[r2SCAN+rVV10 with independent particles and HSE06's gap] monoclinic Li1 P1 S4 (C2/m), gap: HSE06, wavelength: 589, thickness: 500: high-frequency dielectric constant ε_∞ in the independent-particle approximation = 4.53
[r²SCAN] tetragonal Al8 Cu4 Y1 (I4/mmm): calculated band-gap energy = 0.0 eV
[r²SCAN] hexagonal B1 C1 Mg1 (P-6m2): formation enthalpy = 0.0 eV/atom
[r²SCAN] cubic NaLaO2 (sodium lanthanum oxide) (Fd-3m): slope of wavenumber versus pressure for the highest mode at the Brillouin zone centre = 4.31 cm⁻¹ per GPa, Grüneisen constant of the highest-wavenumber vibration at the Brillouin zone centre = 0.65, Raman pressure coefficient ∂ω/∂p (highest-frequency Raman line) = 4.31 cm⁻¹ per GPa, lowest mode Grüneisen parameter among Γ-point phonons above 50 cm⁻¹ = 0.12, bulk modulus from hydrostatic compression = 71 GPa, maximum phonon frequency ω_max at the Gamma point (no NAC) = 468 cm^-1
[r²SCAN] cubic Mg1 Ni2 Sb1 (Fm-3m): net transport spin polarization along the majority-spin direction = 0.0 %, minimum plasma frequency over all directions = 5.80 eV, intraband plasma frequency maximised over crystal directions = 5.80 eV, product of bulk resistivity and electron mean free path = 10.1 10⁻¹⁶ Ω m², ρ × λ (best axis) = 10.1 10⁻¹⁶ Ω m², resistivity scaling figure of merit ρ_0 × λ (worst axis) = 10.1 10⁻¹⁶ Ω m²
[r²SCAN] tetragonal Ba2FeNbO6 (barium iron niobate) (P4/mmm): formation enthalpy = -2.8 eV/atom
[r2SCAN+rVV10] hexagonal Ge1 K1 Sb1 (P6_3mc): calculated band-gap energy = 0.6 eV
[r2SCAN+rVV10] tetragonal Cs1 K1 Na2 Te2 (P4mm): mean atomic volume = 37 A^3/atom
[r²SCAN] cubic Al16 Ru7 Sc6 (Fm-3m): spectral width of the hyperbolic region = 0.00 eV, metric chroma (C*) = 8, CIELAB lightness = 76, a* (CIE 1976 L*a*b*) = -2, b* (yellowness/blueness) = 7, smallest eigenvalue of the plasma frequency tensor = 2.57 eV
[r2SCAN+rVV10] YZrNbN3 (P3m1): mean atomic volume = 12 A^3/atom
[a calculation of effective masses (r2SCAN on HSE06's structure, without spin-orbit coupling)] orthorhombic Ca1 S1 Se4 Zn4 (Imm2): direction-averaged hole mass = 1.29 m_0, electron DOS mass = 0.187 m_0, minimum directional electron effective mass = 0.173 m_0, heaviest principal electron mass = 0.207 m_0, energy separation to the next conduction band at the CBM = 1.23 eV, DOS effective mass m_d* for holes = 3.292 m_0
[r2SCAN+rVV10] orthorhombic Cl1 Rh1 Te1 (Pmmn): formation enthalpy = -0.6 eV/atom
[r2SCAN, averaged at 300 K] rhombohedral Ca1 O3 Zn2 (R3m): direction-averaged hole mass = 3.252 m_0
[PBEsol] orthorhombic H1 In1 S2 (Pmn2_1): k²_max (thickness-shear mode) = 24.6 %, largest thin-film transverse piezoelectric coefficient e31,f = 1.82 C/m2, maximum piezoelectric energy-harvesting FOM (e31,f)²/(ε_0ε_r) = 15.5 GPa
[r²SCAN] monoclinic Bi1 F6 O1 Ta1 (P2_1/m): energy relative to competing phases = 28 meV/atom
[r²SCAN] orthorhombic Al3 Ti2 (Fdd2): formation enthalpy = -0.4 eV/atom
[HSE06] ZrTiO4 (Pc): calculated band-gap energy = 4.8 eV [observed: ZrTiO4 (alloy, Pbcn): band gap 3.65 eV (diffuse reflectance at room temperature)]
[HSE06] hexagonal InTe (indium monotelluride) (P6_3/mmc): calculated band-gap energy = 1.0 eV [observed: InTe (P63/mmc): band gap 1.8 eV (film, 2 layers, scanning tunnelling spectroscopy)]
[r2SCAN+rVV10] trigonal TlTe (thallium monotelluride) (P-3m1): mean atomic volume = 37 A^3/atom [observed: TlTe (I4/mcm): volume 32.37 Å³/atom (diffraction)]
[HSE06] trigonal Bi2 Li3 Y1 (P-3m1): calculated direct band gap = 1.11 eV
[an optimally tuned hybrid with spin-orbit coupling] SnGeO3 (R-3): calculated band-gap energy = 3.9 eV
[r2SCAN+rVV10] tetragonal Al2 Ca1 Te4 (I-4): calculated band-gap energy = 2.6 eV
[r2SCAN+rVV10] trigonal I1 Ir1 Te1 (P3m1): mean atomic volume = 28 A^3/atom
[r2SCAN+rVV10] rhombohedral La1 O4 Pa1 (R-3m): ρ = 8.55 g/cm3, energy relative to competing phases = -152 meV/atom, cohesive energy = 7.75 eV/atom
[PBEsol] In2Se2S (Cc): net spin moment = 0.0 μ_B/atom
[r²SCAN] orthorhombic Cd1 Mg1 O6 Sn2 (Amm2): electron effective mass m* = 0.23 m_0
[r2SCAN+rVV10] Ba2CuS2Cl2 (I4/mmm): ρ = 4.40 g/cm3, energy relative to competing phases = 38 meV/atom, cohesive energy = 4.53 eV/atom, N(E_F) = 0.16 per eV per atom
[r2SCAN+rVV10] tetragonal Cd1 In4 Lu2 Sn1 (I4/mmm): mean atomic volume = 23 A^3/atom
[r2SCAN with independent particles and HSE06's gap, at long wavelengths] ilmenite sodium antimonate (R-3), gap: HSE06, wavelength: 589, thickness: 500: zero-frequency IPA refractive index n(0) = 1.75, Δn(ω→0) in the IPA = 0.055 [observed: refractive index 1.75 (powder, commercial grade, about 95% pure), size of the birefringence 0.21 (at 589 nm, optically negative, rotary compensator)]
[r²SCAN] tetragonal Au1 Be1 Pd1 (P4/mmm): net spin moment = 0.0 μ_B/atom
[DD-r2SCANH with spin-orbit coupling] orthorhombic C4 Cu1 N3 (Ima2): DD-r2SCANH minimum direct gap minus fundamental gap = 0.06 eV
[r²SCAN] V2O5 (C2) (remark: without LO-TO splitting): highest optical phonon frequency at Γ = 1046 cm^-1 [observed: V2O5 (layered V2O5 (PDF 41-1426), Pmmn): highest zone-centre phonon 996 cm⁻¹ (powder, operando Raman spectroscopy)]